Calculated properties

WMoSe4 (P-6m2) (-1.2% biaxial strain in the (0001) plane) was studied in PET-MAD-S 1.6+D3(BJ) (machine-learned potential), where its energy relative to the unstrained structure equals 3.925 meV per atom and its average in-plane stress (tensile positive) equals -2.569 GPa.
Within PBEsol, Ag$_{5}$AuIn$_{2}$ (C222) ([010] axis strained uniaxially by +1.6%) is found to have a maximum first-shell bond length around silver of 2.966 Å and a mean ε$_{trans}$ of -0.622 %.
TaW$_{2}$Mo$_{2}$ (Cm) (applied [010]–[100] shear of +1.12%) was studied in PBE, where its average DOS within approximately ±0.2 eV of the Fermi level equals 0.424 states/eV per atom, its energy relative to the unstrained structure equals 0.711 meV per atom and its shearing stress (τ) equals 1.244 GPa.
SrInAl$_{2}$As (P3m1) was studied in PBEsol, where its mean atomic volume equals 25.2 Å³/atom.
Within r2SCAN, Ni$_{2}$Cu$_{3}$Al$_{3}$ (C2/m) (+3% (010) biaxial strain) is found to have a mean atomic volume of 12.6 Å³/atom.
V2NbMoO8 (Cmmm) was studied in PET-OMat-S (machine-learned potential) (remark: doubtful: it relaxed to a cell whose proportions differ from the given one's by over 8%), where its lowest ω$_{opt}$(Γ) (< 0 if imaginary) equals -672.3 cm⁻¹.
Within LDA, alpha-CdIn$_{2}$Se$_{4}$ (-0.5% (001) biaxial strain) is found to have a hole conductivity effective mass (directional harmonic mean) of 0.709 m0.
Within PET-OMat-S (machine-learned potential), NaAg$_{2}$PS$_{4}$ (I$\bar{4}$2m) is found to have a bulk modulus B$_{0}$ of 42 GPa.
Within HSEsol, an isolated sheet of PtS$_{2}$ is found to have a valence band maximum below the vacuum level of 7.01 eV.
Within PBEsol, FeSeS (Pmn2$_{1}$) (+2.4% (100) biaxial strain) is found to have a maximum first-shell bond length around sulfur of 2.470 Å and a strain component in the direction normal to (100) of -1.307 %.
Nb$_{3}$Mo$_{3}$CoAg (R3) (+1.5% (0001) biaxial strain) was studied in PBEsol, where its magnetic moment equals 0.18 μB per atom.
K$_{4}$Na$_{4}$SiGe$_{3}$As$_{8}$ (C2) (-1.2% (001) biaxial strain) was studied in PET-OMat-S (machine-learned potential), where its mean atomic volume equals 28.7 Å³/atom.
Ni3Ru (R-3m) was studied in PBE, where its computed energy gap equals 0.00 eV.
Ba2ZrTiO6 (P4/mmm) (+3% biaxial strain in the (001) plane, other dimensions held) was studied in PET-OMAD-S+D3(BJ) (machine-learned potential), where its energy relative to the unstrained structure equals 28.11 meV per atom and its average in-plane stress (tensile positive) equals 10.38 GPa.
Within r2SCAN, TaSiCSn (P3m1) (remark: doubtful: it includes the strain energy of another functional's geometry) is found to have a ΔH$_{f}$ of 0.62 eV/atom.
PdNi (R$\bar{3}$m) (R$\bar{3}$m symmetry prior to optimization) was studied in MEAM (force field), where its mean atomic volume equals 13.1 Å³/atom.
RbLiTa$_{2}$O$_{6}$ (R3) (using the KLiTa$_{2}$O$_{6}$ cell parameters) was studied in HSE06@PBE, where its computed E$_{g}$ (direct) equals 4.409 eV.
Pt was studied in PBE, where its mean atomic volume equals 15.6 Å³/atom. In the lab, it shows a volume of 15.08 Å³/atom (diffraction).
TiWSi$_{4}$ (F222) (+1.6% (001) biaxial strain) was studied in PBEsol, where its maximum first-shell bond length around titanium equals 3.195 Å and its strain component in the direction normal to (001) equals -0.951 %.
gamma-MoC (P$\bar{6}$m2) was studied in AM05, where its mean atomic volume equals 10.1 Å³/atom.
Mn$_{2}$CoNi (P4/mmm) was studied in r2SCAN, where its average DOS within approximately ±0.2 eV of the Fermi level equals 0.527 states/eV per atom, its mean Fermi speed equals 2.816 10⁵ m/s and its largest on-site spin moment equals 3.476 Bohr magnetons.
SrY$_{2}$CoO$_{5}$ (Immm) (AFM, alternating (110) planes) was studied in r2SCAN, where its magnetic moment equals 0.00 μB per atom.
CoFePd$_{3}$Ni$_{3}$ (P$\bar{4}$m2) was studied in SevenNet-l3i5 (machine-learned potential), where its polycrystalline shear modulus in the Voigt-Reuss-Hill approximation equals 57.44 GPa, its polycrystalline Young's modulus (Hill) equals 150.0 GPa, its elastic tensor component C$_{11}$ equals 182.9 GPa, its elastic tensor component C$_{12}$ equals 93.17 GPa, its elastic tensor component C$_{13}$ equals 108.7 GPa and its elastic tensor component C$_{33}$ equals 168.9 GPa.
Within PET-OMat-S (machine-learned potential), AlB2-type NbB$_{2}$ (+1.5% uniaxial deformation along [1$\bar{1}$00], cell otherwise fixed) is found to have an energy relative to the unstrained structure of 3.433 meV per atom and a uniaxial stress (+ tensile, − compressive) of 7.868 GPa.
A sheet of AuAlSe2 (+1.5% biaxial strain in its plane) was studied in MACE-MPA-0 (machine-learned potential) (remark: doubtful: it relaxed to a cell whose proportions differ from the given one's by over 8%), where its energy relative to the unstrained structure equals 2.801 meV per atom and its average in-plane stress σ$_{2D}$ (+ tensile, − compressive) equals 0.636 N/m.
Within Stillinger-Weber (force field), a sheet of WMoTe4 (-0.8% biaxial strain in its plane) is found to have an energy relative to the unstrained structure of 1.568 meV per atom and an average in-plane stress σ$_{2D}$ (+ tensile, − compressive) of -0.867 N/m.
Within PBE, ordered Mo$_{0.5}$W$_{0.5}$O$_{3}$ (P4mm) (-2.4% (001) biaxial strain) (remark: without LO-TO splitting) is found to have a highest-frequency Γ mode without LO–TO splitting of 1049 cm⁻¹.
InAlO$_{3}$ (R3c) ([1$\bar{1}$00] axis strained uniaxially by +0.75%) was studied in PET-OMAD-S (machine-learned potential), where its energy relative to the unstrained structure equals 0.497 meV per atom and its uniaxial stress (+ tensile, − compressive) equals 2.062 GPa.
Pb$_{2}$ZrSnO$_{6}$ (I4mm) (ε$_{biax}$ = +1% in the (001) plane, all other strains zero) was studied in PBE, where its computed energy gap equals 2.32 eV.
Within AM05, ordered Ge$_{0.625}$Si$_{0.375}$ (Cm) ([010] axis strained uniaxially by -1%) is found to have a mean atomic volume of 21.9 Å³/atom.
Within PBEsol, Mg2ZnO3 (Immm) (+4.5% biaxial strain in the (001) plane) is found to have a mean atomic volume of 10.1 Å³/atom.
HfCoNi$_{2}$Si$_{4}$ (Pm) ([100] axis strained uniaxially by +1%) was studied in MACE-MPA-0 (machine-learned potential), where its mean atomic volume equals 13.2 Å³/atom.